First-principles data

CoNiCuAl2 [P3m1, #156] by r2SCAN -> electronic density of states near the Fermi level (within about 0.2 eV) 0.541 states/eV per atom
KLaTi2O6 [Imm2] by HSE06 -> theoretical Eg (direct) 3.549 eV
GdSiO [C2/m, #12], ε = +2% along [11-20], all other strain components zero by MACE-MPA-0 (machine-learned potential) -> maximum phonon frequency at Γ (simulation cell) 459.6 cm^-1, strain-induced change in total energy 4.248 meV atom⁻¹, applied uniaxial stress (σ > 0 for tension) 3.739 GPa
TaW3 [Immm, #71] by r2SCAN (remark: without LO-TO splitting) -> highest phonon wavenumber at q = 0 (without LO–TO splitting) 218 cm^-1
HfTiSi [I4/mmm] by r2SCAN -> formation energy per atom -0.8 eV/atom
TiAuB [P-3m1, #164] by r2SCAN -> formation energy per atom -0.7 eV/atom
MgIn2Se2Te2 [C2] by MACE-MPA-0 (machine-learned potential) -> G_VRH 13.59 GPa, Hill-averaged Young's modulus 34.77 GPa, polycrystalline Poisson's ratio ν (Hill average) 0.280, isotropic aggregate VP 3.062 km s⁻¹, isotropic aggregate VS 1.694 km s⁻¹, elastic Debye temperature θD 174.4 K
GeO2 [Pna21] by PBEsol+D3(BJ) -> theoretical E_gap 3.6 eV; vs experiment: GeO2 (rutile, P42/mnm): band gap 4.6 eV (single crystal, spectroscopic ellipsometry)
full-Heusler TiRu2Ge by PBEsol -> electronic density of states near the Fermi level (within about 0.2 eV) 0.046 states/eV per atom, G_VRH 127.2 GPa, Hill-averaged Young's modulus 326.8 GPa, C11 439.3 GPa, C12 159.6 GPa, C44 119.4 GPa
SiGe4C [P3m1, #156], uniaxially strained by +1.5% along [1-100] by r2SCAN -> average transverse strain -0.328 %
RbCsPdC2 [P3m1, #156] by vdW-DF-cx -> theoretical E_gap 1.8 eV
Rb3Br2Cl [Cmcm, #63] by PBEsol -> directional harmonic mean hole mass ⟨1/mh*⟩⁻¹ 1.600 m₀, G_VRH 6.76 GPa, Hill-averaged Young's modulus 17.52 GPa, polycrystalline Poisson's ratio ν (Hill average) 0.296, isotropic aggregate VP 2.674 km s⁻¹